Computed values

tetragonal lanthanum titanium aluminum carbide La<sub>3</sub>Ti<sub>3</sub>Al<sub>2</sub>C<sub>2</sub> in P4mm
functional: PET-OMat-S (machine-learned potential)
remark: without LO-TO splitting
ω<sub>max</sub>(Γ): 647 1/cm

orthorhombic rubidium lead oxide Rb<sub>2</sub>PbO<sub>3</sub> in Cmcm
functional: MACE-MPA-0 (machine-learned potential)
remark: without LO-TO splitting
ω<sub>max</sub>(Γ): 562 1/cm

cobalt chloride CoCl<sub>2</sub>, sheet, +2% uniaxial strain in its plane, at right angles to a shortest lattice vector
functional: GGA-PBE
remark: without LO-TO splitting
ω<sub>max</sub>(Γ): 243 1/cm

LiAgF2 in Pmn21
functional: GGA-PBE
remark: without LO-TO splitting
ω<sub>max</sub>(Γ): 482 1/cm

trigonal ordered AlTe<sub>0.25</sub>Se<sub>0.25</sub>S<sub>0.5</sub> in P3m1
functional: PBE+D3(BJ)
remark: without LO-TO splitting
ω<sub>max</sub>(Γ): 468 1/cm

calcite-type VBO<sub>3</sub> in R-3c
functional: GGA-PBEsol
remark: without LO-TO splitting
ω<sub>max</sub>(Γ): 1181 1/cm

GaInO3 in P63/mmc, on the lattice of ScInO3
functional: GGA-PBE
remark: without LO-TO splitting
ω<sub>max</sub>(Γ): 526 1/cm

Cd5ZnS5Se in P31m
functional: GGA-PBEsol
remark: without LO-TO splitting
ω<sub>max</sub>(Γ): 299 1/cm

K2IBr in P4/mmm
functional: PBE+D3
remark: without LO-TO splitting
ω<sub>max</sub>(Γ): 138 1/cm

GeSi3 in P21/m, at 3 GPa
functional: Tersoff (force field)
remark: without LO-TO splitting
ω<sub>max</sub>(Γ): 550 1/cm
measured: Si0.75Ge0.25 (diamond-type random alloy, Fd-3m): highest zone-centre phonon 502 cm⁻¹ (film, 300 K, Raman scattering)

monoclinic ordered In<sub>0.5</sub>Ga<sub>0.5</sub>P<sub>0.75</sub>Sb<sub>0.25</sub> in Cm
functional: GGA-PBEsol
remark: without LO-TO splitting
ω<sub>max</sub>(Γ): 346 1/cm

tetragonal AlSiGeNbO<sub>8</sub> in I-4m2
functional: MACE-MPA-0 (machine-learned potential)
remark: without LO-TO splitting
ω<sub>max</sub>(Γ): 957 1/cm

ordered WSe<sub>1.5</sub>S<sub>0.5</sub>, sheet
functional: PET-OMAD-S (machine-learned potential)
remark: without LO-TO splitting
ω<sub>max</sub>(Γ): 392 1/cm

rock-salt ZrN in Fm-3m, +3% biaxial strain in the (001) plane
functional: PET-OMAD-S (machine-learned potential)
remark: without LO-TO splitting
ω<sub>max</sub>(Γ): 513 1/cm

GeSiO4 in I-4
functional: GGA-PBEsol
remark: without LO-TO splitting
ω<sub>max</sub>(Γ): 997 1/cm

cubic osmium manganese cobalt silicide OsMnCoSi in F-43m
functional: GGA-PBEsol
remark: without LO-TO splitting
ω<sub>max</sub>(Γ): 312 1/cm